Simulation summary

| Formula | Symmetry | expt. | Theory | Remark | E_form [eV per atom] |
|---|---|---|---|---|---|
| In2Au2O3S3 | C2 | - | RPBE | doubtful: it includes the strain energy of another functional's geometry | -0.35 |
| cubic Pr₃GaC | Pm3̄m, #221 | - | r2SCAN | - | -0.44 |
| hexagonal GaAl₂N₃ | P6₃mc, #186 | - | PBEsol+D3(BJ) | doubtful: it includes the strain energy of another functional's geometry | -1.19 |
| BiAsO4 | P21/c | BiAsO4 (phase not stated): formation enthalpy = -795.21 kJ/mol (298.15 K) | PBE+D3(BJ) | doubtful: it includes the strain energy of another functional's geometry | -1.37 |
| hexagonal LaRu₃Sn₂ | P6/mmm, #191 | - | PET-OMat-S (machine-learned potential) | - | -0.16 |
| AgCu2Al | F-43m | - | RPBE | doubtful: it includes the strain energy of another functional's geometry | -0.02 |
| tetragonal SnAs₂Te₄ | I4̄m2, #119 | - | PBEsol | - | 0.04 |
| hexagonal Nb₄AlC₃ | P6₃/mmc, #194 | - | r2SCAN | - | -0.70 |
| trigonal ZrSiC₂ | P3m1, #156 | - | r2SCAN | - | -0.18 |
| orthorhombic CaFe₂OS₂ | Pmmn, #59 | - | LDA | doubtful: it includes the strain energy of another functional's geometry | -1.29 |
| CoCu | Cmmm | - | PBE | doubtful: it includes the strain energy of another functional's geometry | 0.21 |
| hexagonal SrCo₃Ni₆As₅ | P6₃/mmc, #194 | - | PBE | - | -0.40 |
| trigonal CaZn₂PAs | P3m1, #156 | - | PBEsol | - | -0.67 |
| tetragonal GeScInSe₄ | I4̄m2, #119 | - | PBEsol | - | -0.75 |
| GaAl3B2N6 | Cm | - | PBE | doubtful: it includes the strain energy of another functional's geometry | -0.73 |
| rhombohedral Sc₂LaAlO₆ | R3, #146 | - | PBE | - | -3.28 |
| monoclinic Sn₂SiGe₃ | Cm, #8 | - | MS2 | doubtful: it includes the strain energy of another functional's geometry | 0.10 |
| tetragonal CoGa₃ | P4₂/mnm, #136 | formation enthalpy = -117.6 kJ/mol (powder, 298 K, direct synthesis calorimetry) | PET-OMat-S (machine-learned potential) | - | -0.26 |
| trigonal Hf₅NbN₆ | P3̄m1, #164 | - | r2SCAN | doubtful | -1.86 |
| tetragonal PbSn₄Te₅ | I4/mmm, #139 | - | PBEsol | - | -0.31 |
| orthorhombic Ti₃TaSi₂Ge₂ | Pmmm, #47 | - | TPSS | doubtful: it includes the strain energy of another functional's geometry | -0.46 |
| YScF6 | P-3m1 | - | PBE | - | -3.95 |
| CoNi3GeSi3 | Pm | - | PBEsol | - | -0.54 |
| orthorhombic MnTiO₂Br₂ | Pmm2, #25 | - | rev-vdW-DF2 | - | -1.98 |
| orthorhombic ScNbMo₂Fe₂ | Imm2, #44 | - | PW91 | - | -0.07 |
| trigonal InGa₄AlN₆ | P3m1, #156 | - | r2SCAN | doubtful: it includes the strain energy of another functional's geometry | -0.64 |
| tetragonal CdCu₂ | I4/mmm, #139 | CdCu2 (MgZn2 type (C14), P63/mmc): formation enthalpy = -6.4 kJ/mol (298 K) | PET-OMat-S (machine-learned potential) | - | 0.06 |
| rhombohedral Fe₂₃B₃C₃ | R3m, #160 | - | PBE | - | -0.07 |
| Er2FeBC | Pnma | - | PBE | - | -0.27 |
| monoclinic YSc₄GaN₆ | C2, #5 | - | PBE | - | -1.47 |
| hexagonal MoAsBr | P6̄m2, #187 | - | LDA | - | -0.10 |
| hexagonal LuRu₃Si₂ | P6/mmm, #191 | - | PBEsol | - | -0.63 |